Calculated properties

- c-BN, (111)-plane biaxial strain: +1.5%: DFT (PBEsol) strain energy per atom 8.298 meV atom⁻¹, half-trace of the in-plane stress tensor (compression negative) 14.86 GPa
- diamond cubic Si (Fd$\bar{3}$m): GFN1-xTB (tight binding) atomic volume 22 Å^3/atom; vs measured: volume 20.02 Å³/atom (298 K, diffraction)
- Ba2 Cu3 O7 Sc1 (Pmmm): DFT (PBEsol) atomic volume 13 Å^3/atom
- L12 LuAl$_{3}$, (001)-plane biaxial strain: +1%: PET-OMAD-S (machine-learned potential) strain energy per atom 1.122 meV atom⁻¹, half-trace of the in-plane stress tensor (compression negative) 0.932 GPa
- Hg3 Zn1 (Pm$\bar{3}$m): PW91 atomic volume 24 Å^3/atom
- AsNbO4 (P-1): DFT (PBEsol) formation energy -2.1 eV/atom
- CuGaS2 (Amm2): SevenNet-0+D3(BJ) (machine-learned potential) Voigt–Reuss–Hill shear modulus 18.81 GPa, Young's modulus (Voigt–Reuss–Hill average) 51.63 GPa, highest Γ-point phonon frequency of the simulation cell 337.4 cm^-1, ΔE relative to the I$\bar{4}$2d configuration 81.16 meV atom⁻¹, ν$_{VRH}$ 0.372, polycrystalline longitudinal elastic wave velocity v$_{l}$ 4.580 km/s
- Co2 Si2 Zr1 (I4/mmm): r2SCAN meta-GGA density of states within about 0.2 eV of the Fermi energy 0.419 states/eV per atom
- ferroelectric NaNO$_{2}$: GLLB-SC calculated minimum direct band gap 4.678 eV; vs measured: optical gap 3.14 eV (293.15 K, optical absorption edge)
- Mg2 S1 Te1 (P4/mmm): DFT (PBE) (remark: doubtful) directionally averaged hole effective mass (harmonic mean) 0.359 m_0
- Cd1 S2 Zn1 (Cm), uniaxially strained by -0.5% along [001]: Stillinger-Weber (force field) atomic volume 22 Å^3/atom
- Nb4MoN5 (R-3m), at 5 GPa: r2SCAN meta-GGA atomic volume 10 Å^3/atom
- HfSnO4 (P21/m): DFT (PBEsol) calculated minimum direct band gap 2.694 eV
- Hf1 Se2 Te2 V1, isolated sheet, -1% uniaxial strain along the shortest lattice vector: DFT (PBE) calculated electronic band gap 0.0 eV
- Al10 Nb1 Ta1 (P312): rev-vdW-DF2 calculated electronic band gap 0.0 eV
- Ge1 Mg1 O2 (P4mm): vdW-DF-cx (remark: without LO-TO splitting) highest optical phonon frequency at Γ 620 cm^-1
- Mo1 Ru9 (P$\bar{6}$m2), (0001)-plane biaxial strain: -0.5%: r2SCAN meta-GGA density of states within about 0.2 eV of the Fermi energy 0.820 states/eV per atom, strain energy per atom 1.507 meV atom⁻¹, half-trace of the in-plane stress tensor (compression negative) -3.465 GPa
- LuTaO4 (Pnc2): DFT (PBEsol) lowest q = 0 optical phonon frequency ν$_{opt}$ (minus sign if imaginary) 91.26 cm^-1
- C1 N1 Nb1 Ru1 (P3m1): DFT (PBE) density of states within about 0.2 eV of the Fermi energy 0.642 states/eV per atom, Fermi-surface average of v$_{F}$ 2.998 10⁵ m/s, direction-averaged ω$_{p}$ 4.212 eV, ħω_p,ab 4.727 eV, Drude plasma energy ħω_p along the c axis 2.922 eV, direction-averaged ρλ 9.215 10⁻¹⁶ Ω m²
- Al5 Ir1 Ni2 Ru2 (P4mm), (001)-plane biaxial strain: +0.75%: DFT (PBE) calculated electronic band gap 0.0 eV
- Ge3 Si3 Ta10 (Fmm2), +2% strain along the [100] axis, no transverse cell relaxation: PET-OMat-S (machine-learned potential) strain energy per atom 7.413 meV atom⁻¹, uniaxial normal stress (compression negative) 7.028 GPa
- In2VPO8 (Amm2), +1.2% biaxial strain in the (001) plane: r2SCAN meta-GGA directionally averaged hole effective mass (harmonic mean) 1.650 m_0, strain energy per atom 2.158 meV atom⁻¹, half-trace of the in-plane stress tensor (compression negative) 2.495 GPa
- InAu7O4 (C2/m): DFT (PBE) (remark: doubtful: the gap is so narrow that the bands may be inverted) effective mass of electrons 0.72 m_0
- CoNiAu2Sn4 (C2/m), -3% biaxial strain in the (001) plane: r2SCAN meta-GGA distance from Co to its farthest first-shell neighbor 2.632 Å, out-of-plane strain ε$_{⊥}$ for the (001) orientation 3.871 %